DFT-PBEsol predicts that Pb2MgMoO6 (I4/m) has a ΔE$_f$ of -1.91 eV per atom.
DFT (r2SCAN) predicts that a neutral C vacancy in 3C-SiC (F-43m) (54-atom cell, Si-rich) (remark: doubtful: it includes the strain energy of another functional's geometry) has a formation energy E$_f$ of 4.50 eV.
MACE-MPA-0 (machine-learned potential) gives Hg1 Pb3 Se1 Te3 (Amm2) a B$_0$ of 22 GPa.
DFT-PBEsol gives Cd2ZnTe3 (P3m1) a unit-cell parameter a of 4.473 angstrom and a cell parameter along the c axis of 11.01 angstrom.
hybrid DFT (HSE06) predicts that a neutral Al vacancy defect (VAl) in Al2 Ga2 O8 Sn1 (C2/m) (supercell size: 39 atoms) has a theoretical maximum gap around the Fermi energy of 2.379 eV, a theoretical ε(lowest unoccupied) − ε(highest occupied) of 1.337 eV, a cell spin magnetic moment of 3 μ_B and a maximum local spin moment of 0.699 μ_B.
DFT (r2SCAN) gives O1-NiO2 (P-3m1) an effective mass of electrons of 0.81 m_0.
DFT (LDA) predicts that Mo1 N2 Ta1 (P$\bar{3}$m1) has a mean density of states in a window of roughly ±0.4 eV centred on E$_F$ of 0.393 states/eV per atom.
PET-OMAD-S (machine-learned potential) gives Al2 Ga1 In1 N8 Sc4 (P2/m) a ΔE$_f$ of -1.27 eV per atom.
DFT-PBE predicts that In incorporated on the Zr sublattice (InZr) in tetragonal ZrO$_2$ (1 of 8 replaced) has an energy of substitution of 7.82 eV.
r²SCAN+D3(BJ) predicts that a sheet of Hf3SSe3Te2 (Cm) (1 layer) has a ΔE$_f$ of -1.33 eV per atom.
optB88-vdW gives Nb1 O4 V1 (Cmmm) a mean density of states in a window of roughly ±0.4 eV centred on E$_F$ of 0.527 states/eV per atom, a spin polarization P close to the Fermi level of 79.51 % and a maximum local spin moment of 1.530 μ_B.
DFT-PBEsol gives the (100) face of Co1 Ge2 Rh1 V2 (Pmn2$_1$) (3.7 Å thick) a mean nearest-neighbor separation of 2.334 angstrom, a film thickness (nucleus to nucleus) of 2.864 angstrom and a minimum distance between any two atoms of 2.166 angstrom.
optB88-vdW gives Al3 Ga1 Sb4 (Amm2) a theoretical VBM–CBM gap of 0.51 eV.
PET-OMAD-S (machine-learned potential) predicts that Ge1 Pt8 Si3 (P4/mmm) has a volume per atom of 15.6 Å3/atom.
DFT-PBE gives the (110) surface of AlGaAs2 (P4/mmm) (5.4 Å film) a surface energy of 0.28 J m-2.
DFT-PBEsol predicts that the (010) face of shcherbinaite (V$_2$O$_5$) (11.6 Å thick) has a theoretical E$_g$ (direct) of 1.686 eV. Measurements on bulk V2O5 (Pmmn) find a smallest direct gap of 2.3 eV (powder, diffuse reflectance).
HSEsol predicts that Cd8 S1 Se1 Te6 (Pmm2) has a theoretical VBM–CBM gap of 1.18 eV.
HSE06@PBE predicts that the (001) surface of InGaAlN3 (P21) (9.8 Å film) has an electron affinity χ of 3.98 eV.
optB88-vdW gives the (001) surface of CrB-type ScSi (Cmcm) (12.7 Å film) a mean density of states in a window of roughly ±0.2 eV centred on E$_F$ of 0.653 states/eV per atom.
BLYP predicts that P incorporated on the S sublattice (PS) (site 4 of 4) in aktashite (Cu$_6$Hg$_3$As$_4$S$_{12}$) (1 of 12 replaced) (remark: doubtful) has a cell spin magnetic moment of 0.002 μ_B and a maximum local spin moment of 0.000 μ_B.
rSCAN predicts that a neutral H interstitial defect (H$_{i}$) in willemite-II Si$_3$N$_4$ (28-atom supercell, Si-rich conditions) (remark: doubtful: it includes the strain energy of another functional's geometry) has a formation energy E$_f$ of 3.56 eV.
PET-OMat-S (machine-learned potential) gives S substituting for Br in SrHBr (P4/nmm) (1 in 16) an energy of substitution of 1.08 eV.
SevenNet-l3i5 (machine-learned potential) gives Cd1 O4 Sn1 Zn1 (Imma) a modulus of rigidity (Hill average) of 35.23 GPa, a modulus of elasticity (Hill average) of 97.09 GPa and an ω$_{max}$(Γ) of the simulation cell of 619.5 cm^-1.
DFT-PBE gives Ti3Sn (Cmcm) a mean density of states in a window of roughly ±0.2 eV centred on E$_F$ of 0.993 states/eV per atom.